DFT results

1. rock-salt CdTe (space group Fm-3m): r²SCAN+rVV10 volume per atom 27.7 Å³ per atom [lab value: CdTe (F-43m): volume 34.01 Å³/atom (diffraction)]
2. Cr₂O₃ (space group R-3c, No. 167): r²SCAN+U volume per atom 9.7 Å³ per atom [lab value: volume 9.64 Å³/atom (298 K, diffraction)]
3. W₂CaO₆ (space group Pnma, No. 62): HSE06 hybrid DFT volume per atom 12.8 Å³ per atom
4. barium tetragermanate-type BaSi₄O₉ (space group P321, No. 150): HSE06 hybrid DFT volume per atom 11.8 Å³ per atom
5. kotulskite (PdTe): r²SCAN+rVV10 volume per atom 21.5 Å³ per atom [lab value: volume 21.17 Å³/atom (diffraction)]
6. Mg₂SiSe₄ (space group Pnma, No. 62): r²SCAN+rVV10 volume per atom 23.1 Å³ per atom
7. Al₂MgGeN₄ (space group I-42m, No. 121): r2SCAN meta-GGA volume per atom 11.0 Å³ per atom
8. GdNaSe₂ (space group R-3m, No. 166): r2SCAN meta-GGA volume per atom 26.1 Å³ per atom
9. CuNaO (space group I4/mmm, No. 139): r²SCAN+U+rVV10 volume per atom 14.7 Å³ per atom [lab value: volume 15.27 Å³/atom (diffraction)]
10. InPdCa (space group P-62m, No. 189): r2SCAN meta-GGA volume per atom 22.5 Å³ per atom
11. MnF3 (space group C2/c): r²SCAN+U volume per atom 12.7 Å³ per atom [lab value: volume 12.55 Å³/atom (diffraction)]
12. ScPtSn (space group P-62c): DFT (PBEsol) volume per atom 19.0 Å³ per atom [lab value: volume 19.13 Å³/atom (diffraction)]
13. Bi2Mo2O9 (space group Pbcn): r²SCANh volume per atom 13.6 Å³ per atom [lab value: Bi2Mo2O9 (P21/c): volume 14.81 Å³/atom (diffraction)]
14. Zr2Se3 (space group C2/m): r²SCAN+rVV10 volume per atom 22.9 Å³ per atom
15. AlMgSi (space group Pnma, No. 62): r2SCAN meta-GGA volume per atom 17.5 Å³ per atom
16. Mo₂W₅Ta₅ (space group C2/m, No. 12): r2SCAN meta-GGA volume per atom 16.6 Å³ per atom